Calculated properties

* Rh7 V3 in C2/m, No. 12: SevenNet-l3i5 (machine-learned potential) (remark: doubtful: it relaxed to a cell whose proportions differ from the given one's by over 8%) shear modulus (VRH average) 61.86 GPa, Hill-averaged Young's modulus 170.0 GPa, Poisson's ratio ν_H in the Hill approximation 0.374, v_L (polycrystal) 5.447 km s⁻¹, transverse acoustic velocity v_T in polycrystalline form 2.443 km s⁻¹, Debye temperature from elastic constants 340.5 K
* CuHfP2 in P4/nmm: SevenNet-l3i5 (machine-learned potential) B_0 162 GPa
* (0 0 1)-oriented Nb1 W1 surface in P4/nmm, No. 129, d_slab = 6.5 Å: r2SCAN+SOC γ_surf 3.08 J/m²
* Al1 Ru1 Ta1 V1 in F-43m, No. 216: LDA magnetization M 0.63 Bohr magnetons per atom
* Al1 Sn1 V6 in Pm-3, No. 200: optB88-vdW (remark: doubtful: it includes the strain energy of another functional's geometry) ΔE_mix vs. Pm-3n V3Sn and Pm-3n V3Al 4.375 meV/atom
* B1 Ca1 Si1 in P-6m2, No. 187: r2SCAN-L mean density of states in a window of roughly ±0.2 eV centred on E_F 0.326 states/eV per atom, mean carrier speed at the Fermi energy 6.002 10⁵ m/s
* orthorhombic perovskite CaCrO3: r2SCAN (remark: not the ground state) unit cell dimension a 5.348 angstrom, b lattice parameter 7.439 angstrom, c-axis length 5.255 angstrom, crystallographic density D_x 4.450 g/cc, avg. NN distance r_NN 1.980 angstrom, shortest interatomic contact 1.896 angstrom; vs experimental value: a = 5.318 Å (295 K, synchrotron powder XRD, on the paper's own axes)
* Al1 Cl6 Fr2 K1 in Fm-3m, No. 225: PBEsol B_0 21 GPa
* Sn4BiAs2 in C2/m: PBEsol+D3(BJ) mean density of states in a window of roughly ±0.4 eV centred on E_F 0.405 states/eV per atom
* As2 S3 Sb4 Te1 in Cm, No. 8: rev-vdW-DF2 average volume per atom 25.9 Å³/atom
* Ag2 Ga1 Ge1 Sr1 in I4mm, No. 107: vdW-DF3-opt1 mean density of states in a window of roughly ±0.4 eV centred on E_F 0.413 states/eV per atom
* Si3 U1 in Pm-3m, No. 221, hafnium dopant on a uranium site (Hf_U), doped with 12.5% hafnium: mBEEF mean density of states in a window of roughly ±0.4 eV centred on E_F 0.718 states/eV per atom
* Ag1 In4 Zr5 in P4/mmm, No. 123, cadmium dopant on an indium site (Cd_In) (site 1 of 2), 1 of 16 replaced: SOGGA11 (remark: doubtful: it includes the strain energy of another functional's geometry) energy of substitution 0.43 eV
* Br1 H1 Na2 O1 in P21/m, No. 11, neutral hydrogen monovacancy (V_H), 30-atom supercell: HSE06 (remark: doubtful) calculated width of the largest electronic gap close to E_F 3.002 eV
* BiSb5SeTe8 in Cm, sheet, 1 layer: r2SCAN+D3(BJ) hole eff. mass (directional harmonic avg.) 0.488 m0
* (0 1 0)-oriented O4 Sc1 V1 surface in P2/c, No. 13, d_slab = 10.4 Å: MS1 (remark: doubtful: it includes the strain energy of another functional's geometry) γ_surf 0.30 J/m²